DFT results

Ba2ZrTiO6 (P4/mmm), +3% biaxial strain in the (110) plane, other dimensions held | DFT (PBE) | calculated energy band gap 1.99 eV; vs observed: unstrained Ba2ZrTiO6 (alloy, Pm-3m): band gap 3.3 eV (diffuse reflectance)
Ta2Si6CGe7 (No. 156) | DFT (PBEsol) | calculated energy band gap 0.00 eV
Li2BaTa2O7 (No. 139), +0.75% axial strain in the [110] direction | PBE0@PBE | calculated energy band gap 4.68 eV
Pb2SSe (No. 129), biaxially strained by +1.5% in the (001) plane | HSE06 hybrid DFT | calculated energy band gap 0.94 eV; vs observed: unstrained PbS0.5Se0.5 (alloy, Fm-3m): band gap 0.33 eV (300 K)
MgCr2O4 (No. 36) | DFT (PBE) | calculated energy band gap 1.61 eV; vs observed: MgCr2O4 (Fd-3m): band gap 2.98 eV (nanostructure)
SiGe2N4 (No. 122), biaxially strained by -1.5% in the (001) plane | HSE06@PBE | calculated energy band gap 4.33 eV
In2YAlN4 (No. 1) | HSEsol | calculated energy band gap 1.98 eV
wurtzite AlAs (P63mc), +3.6% biaxial strain in the (10-10) plane | HSE06@PBE | calculated energy band gap 1.91 eV; vs observed: unstrained AlAs (F-43m): band gap 2.2 eV (298 K)
ZrTa2TiSi4 (No. 25) | r2SCAN meta-GGA | calculated energy band gap 0.00 eV
Al3PAs2 (No. 44) | PBE0@PBE | calculated energy band gap 2.73 eV
CdHg3SeTe3 (No. 123) | DFT-LDA | calculated energy band gap 0.00 eV
MgHg3Te4 (No. 8), at the lattice parameters of CdHg3Te4 | DFT (PBEsol) | calculated energy band gap 0.00 eV
NbF5 (I4/m), on the lattice of BiF5 | r²SCAN+rVV10 | calculated energy band gap 4.95 eV
EuNi2As2 (No. 139), biaxially strained by -0.8% in the (001) plane | DFT (PBE) | calculated energy band gap 0.00 eV
Pb2Sn2Se3S (I4/mmm), at 1.5 GPa | DFT-LDA | calculated energy band gap 0.00 eV
CsAgF3 perovskite (I4/mcm), +2.25% uniaxial strain along [110], other dimensions held | DFT (PBE) | calculated energy band gap 0.00 eV